Compound  Space group  Case  Method  Remark  Result  observed
Na₂HOBr  #11  -  SevenNet-l3i5 (machine-learned potential)  -  compression modulus 25 GPa  -
MoGeO2  R-3m  -3% uniaxial strain along [11-20], other dimensions held  SevenNet-0 (machine-learned potential)  -  elastic strain energy 2.728 meV per atom; uniaxial stress (tension positive) -2.392 GPa  -
Fr₂KTl₃Cl₆  #38  -  DFT-PBEsol  -  frequency of the lowest Γ-point optical mode (negative values denote imaginary frequencies) -36.48 cm^-1; orientationally averaged electronic relative permittivity εr,∞ 3.337; direction-averaged n(0) 1.827  -
FeBe₃  #123  uniaxially strained by +0.8% along [110]  DFT-HSE06  not the ground state; doubtful: it relaxed to a cell whose proportions differ from the given one's by over 8%  atomic volume 8.8 Å3/atom  -
InAl₃As₃Bi  #156  -  PET-OMat-S (machine-learned potential)  without LO-TO splitting  maximum zone-center phonon frequency (no LO-TO splitting) 339 cm^-1  -
WMoO₆  #160  under 2 GPa  DFT-HSE06  -  volume change -1.401 %  -
SrGeSb₂O₈  #12  -  CAM-B3LYP  -  compression modulus 54 GPa  -
Ca₃ZnN₂O  #123  -  DFT (LDA)  -  mh* (harmonic average over directions) 0.660 m_0; VRH shear modulus G 65.83 GPa; Hill-averaged Young's modulus 164.4 GPa; elastic stiffness coefficient c11 194.9 GPa; elastic stiffness coefficient c12 54.22 GPa  -
Mg₄SSeTe₂  #160  -  DFT-HSE06  -  calculated energy band gap 2.43 eV  -
rhombohedral LaGaO3  R-3c  +3.6% uniaxial strain along [1-100]  DFT-r2SCAN  -  calculated minimum direct energy gap 4.288 eV  unstrained LaGaO3 (orthorhombic perovskite, Pnma): band gap 4.4 eV
BeCdSe₂  #122  -  DFT-PBEsol  -  E_form -0.66 eV per atom  -
AgCuCdSiSe₄  #82  -  DFT-PBEsol  doubtful: the gap is so narrow that the bands may be inverted  mh* (harmonic average over directions) 0.131 m_0  -
AgCu₂AsSe₄  #121  -  DFT-PBEsol  without LO-TO splitting  maximum zone-center phonon frequency (no LO-TO splitting) 232 cm^-1  -
SrAg2Te2  I4/mmm  -  DFT-r2SCAN  -  atomic volume 27.9 Å3/atom  -
Zn₂BiSbO₆  #148  -  r²SCAN+D3(BJ)  -  CBM effective mass 0.35 m_0  -
PtPbBiO₆  #149  -  DFT-HSE06  -  atomic volume 13.7 Å3/atom  -
BeHg3TeS3  R3m  -0.8% uniaxial strain along [1-100]  DFT-HSE06  -  calculated energy band gap 1.20 eV  -
CoAl₄  #139  +3.38% shear deformation between [110] and [001]  DFT (LDA)  -  DOS within ~0.2 eV of EF 0.428 states/eV per atom  -
Hf2SnSSe5  P3m1  -  vdW-DF2  -  calculated energy band gap 0.46 eV  -
LiHf₂N₃  #164  -  PET-OMAD-S (machine-learned potential)  without LO-TO splitting  maximum zone-center phonon frequency (no LO-TO splitting) 661 cm^-1  -
SrMg₂Y  #225  -  DFT-HSE06  without LO-TO splitting  maximum zone-center phonon frequency (no LO-TO splitting) 194 cm^-1  -
TaMoB2  C2  -  MS0  -  atomic volume 10.7 Å3/atom  -
Ir₂Ni  #71  -  SG4  -  DOS within ~0.2 eV of EF 1.102 states/eV per atom; mean carrier speed at the Fermi energy 3.694 10⁵ m/s; Drude plasma energy ħω_p averaged over directions 6.217 eV; bulk resistivity × MFP, directional mean 6.000 10⁻¹⁶ Ω m²  -
MgHfAgZn  F-43m  -  DFT-HSE06  -  elastic stiffness coefficient c44 66.48 GPa; isotropic Poisson ratio (VRH) 0.296; speed of sound (longitudinal, polycrystalline) 4.217 km s⁻¹; transverse elastic wave velocity in the polycrystal 2.269 km s⁻¹; θD from the mean sound velocity 286.7 K  -
In₄C₃  #166  -  r²SCAN-L  -  DOS within ~0.2 eV of EF 0.036 states/eV per atom  -
HfMgAl₂  #123  -  DFT-r2SCAN  -  E_form -0.30 eV per atom  -
HfPt₂  #63  -  AM05  -  atomic volume 16.5 Å3/atom  -
RbKAuAs  #40  -  DFT-HSE06  -  atomic volume 32.0 Å3/atom  -
ZnNiGaAl  P4mm  -  DFT-r2SCAN  -  E_form -0.17 eV per atom  -
Cs₂Rb₂KNa₃S₄  #42  -  DFT-PBEsol  -  CBM effective mass 0.28 m_0  -
BiAgSeS  #156  -  SevenNet-0 (machine-learned potential)  -  E_form -0.28 eV per atom  -
D03 Fe₃Ga  #225  +2.25% shear deformation between [001] and [110]  DFT-r2SCAN  -  DOS within ~0.2 eV of EF 0.882 states/eV per atom; mean carrier speed at the Fermi energy 3.010 10⁵ m/s; spin polarization near the Fermi level -62.75 %; largest single-site spin moment (m_max) 2.716 Bohr magnetons; elastic strain energy 0.598 meV per atom; σ_shear 1.244 GPa  unstrained Fe3Ga (Fm-3m): ordered moment 1.7 μB (for Fe)